Computed values

HSE06+D3 gives chalcopyrite CdGeAs2 (space group I-42d, tetragonal) a polycrystalline shear modulus G of 33.1 GPa, a Young's modulus (isotropic average) of 85.7 GPa, an orientation-averaged Poisson's ratio of 0.295, a C11 of 102 GPa, a C12 of 54.0 GPa and a C13 of 56.1 GPa. Experiment gives it a shear modulus of 28 GPa, a Young's modulus of 74 GPa, a Poisson's ratio of 0.315, a C11 of 98 GPa (single crystal), a C12 of 60.5 GPa (single crystal) and a C13 of 59.7 GPa (tetragonal, single crystal, 298 K). r2SCAN+D4 predicts that SnHf2C MAX phase has a polycrystalline shear modulus G of 95.2 GPa, a Young's modulus (isotropic average) of 236 GPa, an orientation-averaged Poisson's ratio of 0.238, a C11 of 263 GPa, a C12 of 66.8 GPa and a C13 of 106 GPa. In the lab, it shows a Young's modulus of 237 GPa (211 MAX phase). HSE06 hybrid DFT gives Co3Al2Si3O12 (space group Ia-3d) a polycrystalline shear modulus G of 90.2 GPa, a Young's modulus (isotropic average) of 232 GPa, an orientation-averaged Poisson's ratio of 0.286, a C11 of 306 GPa, a C12 of 118 GPa and a C13 of 118 GPa. r2SCAN+rVV10 gives tetragonal Li2B4O7 (space group I4_1cd, tetragonal) a polycrystalline shear modulus G of 47.6 GPa, a Young's modulus (isotropic average) of 106 GPa, an orientation-averaged Poisson's ratio of 0.111, a C11 of 140 GPa, a C12 of -5.3 GPa and a C13 of 27.9 GPa. In experiments on it, the C11 is 128.4 GPa (single crystal, 298 K), the C12 is 8.9 GPa (single crystal, 298 K, plate resonance) and the C13 is 30 GPa (single crystal). vdW-DF2 gives cubanite (Fe2CuS3) a polycrystalline shear modulus G of 22.6 GPa, a Young's modulus (isotropic average) of 59.7 GPa, an orientation-averaged Poisson's ratio of 0.320, a C11 of 93.7 GPa, a C12 of 35.0 GPa and a C13 of 34.2 GPa. BLYP predicts that B20 CoSi has a polycrystalline shear modulus G of 86.2 GPa, a Young's modulus (isotropic average) of 220 GPa, an orientation-averaged Poisson's ratio of 0.275, a C11 of 255 GPa, a C12 of 116 GPa and a C13 of 116 GPa. When it is measured, the C11 is 345.3 GPa (single crystal, 300 K) and the C12 is 131.3 GPa (single crystal, 300 K). r2SCANh predicts that goslarite (ZnSO4·7H2O) has a polycrystalline shear modulus G of 11.4 GPa, a Young's modulus (isotropic average) of 30.1 GPa, an orientation-averaged Poisson's ratio of 0.317, a C11 of 39.5 GPa, a C12 of 22.4 GPa and a C13 of 21.7 GPa. r2SCAN meta-GGA gives cubic Y2O3 (space group Ia-3) a polycrystalline shear modulus G of 66.2 GPa, an orientation-averaged Poisson's ratio of 0.306, a C11 of 222 GPa, a C33 of 222 GPa, a C44 of 74.7 GPa and a C66 of 74.7 GPa. Measurements on it find a shear modulus of 66.3 GPa (cubic), a Poisson's ratio of 0.292 (cubic, polycrystal, 298 K, resonance), a C11 of 224 GPa (cubic) and a C44 of 67 GPa (cubic, single crystal, 298 K). revPBE+D3 predicts that α-WB (space group I41/amd) has a polycrystalline shear modulus G of 230 GPa, a Young's modulus (isotropic average) of 570 GPa, an orientation-averaged Poisson's ratio of 0.242, a C11 of 606 GPa, a C12 of 250 GPa and a C13 of 243 GPa. In experiments on WB (β, orthorhombic Bf CrB-type, Cmcm), the Young's modulus is 608 GPa. revPBE+D3 gives hexagonal InTi2C (space group P6_3/mmc, hexagonal) a polycrystalline shear modulus G of 113 GPa, a Young's modulus (isotropic average) of 270 GPa, an orientation-averaged Poisson's ratio of 0.191, a C11 of 315 GPa, a C12 of 71.9 GPa and a C13 of 63.6 GPa. HSE06 hybrid DFT gives fluorite CdF2 a polycrystalline shear modulus G of 30.9 GPa, a Young's modulus (isotropic average) of 84.3 GPa, an orientation-averaged Poisson's ratio of 0.364, a C11 of 182 GPa, a C12 of 64.7 GPa and a C13 of 64.7 GPa. Measurements on it find a shear modulus of 33.01 GPa (fluorite, 295 K, Hill average of single-crystal constants, ultrasonic pulse), a Poisson's ratio of 0.358 (fluorite, 295 K, Hill average of single-crystal constants, ultrasonic pulse), a C11 of 184 GPa (cubic) and a C12 of 67 GPa (cubic). B3LYP gives B2 YMg (space group Pm-3m) a polycrystalline shear modulus G of 23.8 GPa, a Young's modulus (isotropic average) of 60.3 GPa, an orientation-averaged Poisson's ratio of 0.267, a C11 of 57.6 GPa, a C12 of 35.8 GPa and a C13 of 35.8 GPa. Measurements on it find a shear modulus of 26.8 GPa (Voigt average from measured stiffnesses), a C11 of 53.3 GPa and a C12 of 36.4 GPa. r2SCAN+rVV10 predicts that otavite (CdCO3) (space group R-3c) has a polycrystalline shear modulus G of 36.5 GPa, a Young's modulus (isotropic average) of 98.8 GPa, an orientation-averaged Poisson's ratio of 0.352, a C11 of 202 GPa, a C12 of 107 GPa and a C13 of 86.8 GPa. optB88-vdW gives MgSiO3 ilmenite a polycrystalline shear modulus G of 124 GPa, a Young's modulus (isotropic average) of 307 GPa, an orientation-averaged Poisson's ratio of 0.240, a C11 of 430 GPa, a C12 of 141 GPa and a C13 of 75.3 GPa. Experiment gives MgSiO3 (R-3) a shear modulus of 132 GPa (ilmenite structure, 298 K, isotropic average), a Poisson's ratio of 0.24 (akimotoite), a C11 of 472 GPa (ilmenite, single crystal), a C12 of 168 GPa (ilmenite, single crystal) and a C13 of 70 GPa (ilmenite structure, 298 K). Experiment gives MgSiO3 (phase not stated) a Young's modulus of 90 GPa (ceramic). HSEsol gives rutile NiF2 (space group P42/mnm) a polycrystalline shear modulus G of 48.0 GPa, a Young's modulus (isotropic average) of 128 GPa, an orientation-averaged Poisson's ratio of 0.337, a C11 of 157 GPa, a C12 of 120 GPa and a C13 of 101 GPa. In experiments on it, the shear modulus is 45.9 GPa (rutile, 300 K, Hill average from single-crystal elastic constants, ultrasonic pulse), the Poisson's ratio is 0.331 (rutile, 300 K, Hill average from single-crystal elastic constants, ultrasonic pulse), the C11 is 145 GPa (300 K, ultrasonic pulse superposition), the C12 is 110.4 GPa (300 K, ultrasonic pulse superposition) and the C13 is 90.9 GPa (300 K, ultrasonic pulse superposition). PBE0 predicts that monoclinic FePb4Sb6S14 (space group P2_1/c, monoclinic) has a polycrystalline shear modulus G of 12.1 GPa, a Young's modulus (isotropic average) of 31.0 GPa, an orientation-averaged Poisson's ratio of 0.282, a C11 of 38.1 GPa, a C12 of 14.9 GPa and a C13 of 25.4 GPa. LAK predicts that CoSb3 skutterudite has a polycrystalline shear modulus G of 58.7 GPa, a Young's modulus (isotropic average) of 139 GPa, an orientation-averaged Poisson's ratio of 0.182, a C11 of 167 GPa, a C12 of 25.8 GPa and a C13 of 25.8 GPa. When it is measured, the shear modulus is 57 GPa (skutterudite, 298 K, 95% dense), the Young's modulus is 136 GPa (skutterudite, 298 K, 99% dense) and the Poisson's ratio is 0.2 (skutterudite, 298 K, 99% dense). vdW-DF3-opt2 predicts that α-Al2O3 has a polycrystalline shear modulus G of 154 GPa, a Young's modulus (isotropic average) of 382 GPa, an orientation-averaged Poisson's ratio of 0.236, a C11 of 468 GPa, a C12 of 153 GPa and a C13 of 115 GPa. Experiment gives it a shear modulus of 152 GPa (α (corundum), ceramic, 99.5% alumina, 3.87 g/cm3), a Young's modulus of 400 GPa (corundum), a Poisson's ratio of 0.22 (α), a C11 of 497 GPa (corundum, 298 K), a C12 of 163.6 GPa (α) and a C13 of 110.9 GPa (single crystal, 300 K). r2SCAN meta-GGA gives rock-salt CsH (space group Fm-3m) a polycrystalline shear modulus G of 6.66 GPa, a Young's modulus (isotropic average) of 16.3 GPa, an orientation-averaged Poisson's ratio of 0.222, a C11 of 24.8 GPa, a C12 of 2.2 GPa and a C13 of 2.2 GPa. r2SCAN+rVV10 gives cubic Pt3Co (space group Pm-3m, cubic) a polycrystalline shear modulus G of 102 GPa, a Young's modulus (isotropic average) of 270 GPa, an orientation-averaged Poisson's ratio of 0.323, a C11 of 355 GPa, a C12 of 205 GPa and a C13 of 205 GPa. Measurements on it find a C11 of 297 GPa (L12 ordered (Cu3Au type), single crystal, 300 K, inelastic neutron scattering). HSE06+D3 gives Pb5Ge3O11 (space group P3) a polycrystalline shear modulus G of 24.6 GPa, a Young's modulus (isotropic average) of 61.0 GPa, an orientation-averaged Poisson's ratio of 0.239, a C11 of 70.0 GPa, a C12 of 24.5 GPa and a C13 of 17.0 GPa. Experimentally, it has a shear modulus of 23.82 GPa (trigonal, single crystal, 298 K, Hill average of single-crystal constants, adiabatic, ultrasonic pulse), a Poisson's ratio of 0.249 (trigonal, single crystal, 298 K, Hill average of single-crystal constants, adiabatic, ultrasonic pulse), a C11 of 68 GPa (298 K, ultrasonic), a C12 of 25.7 GPa (298 K, ultrasonic) and a C13 of 18.9 GPa (298 K, ultrasonic). SCAN predicts that Yb2Ti2O7 (space group Fd-3m) has a polycrystalline shear modulus G of 113 GPa, a Young's modulus (isotropic average) of 287 GPa, an orientation-averaged Poisson's ratio of 0.270, a C11 of 376 GPa, a C12 of 124 GPa and a C13 of 124 GPa. DFT (PBEsol) gives orthorhombic In2MgS4 (space group Imma, orthorhombic) a polycrystalline shear modulus G of 26.3 GPa, a Young's modulus (isotropic average) of 70.4 GPa and an orientation-averaged Poisson's ratio of 0.337. DFT-LDA gives cubic Laves phase Al2Y a polycrystalline shear modulus G of 67.2 GPa, a Young's modulus (isotropic average) of 161 GPa, an orientation-averaged Poisson's ratio of 0.198, a C11 of 190 GPa, a C12 of 38.3 GPa and a C13 of 38.3 GPa. In the lab, it shows a C11 of 171 GPa.